First-principles data

Crystal, Space group, System, Functional, Result, measured
LiNO3, R-3c, +1.6% biaxial strain in the (0001) plane, PET-OMAD-S (machine-learned potential), volume 9.7 Å³ per atom, -
fluorite-type LaH2, Fm-3m, "+3% biaxial strain in the (001) plane, other dimensions held", DFT (PBEsol), ρ(300 K) 18.6 μΩ cm, unstrained LaH2 (Fm-3m): resistivity 30 μΩ cm (295 K)
InAlN2, R-3m, -, DFT (PBEsol), computed electronic band gap 1.95 eV, "Al0.5In0.5N (alloy, wurtzite, P63mc): optical gap 2.56 eV (film, sputtered on sapphire, degenerate n-type 10^20-10^21 cm-3, Burstein-Moss shifted)"
Cs2RbCl3 (cesium rubidium chloride), P-3m1, -, GW (G0W0 from PBE), computed electronic band gap 7.66 eV, -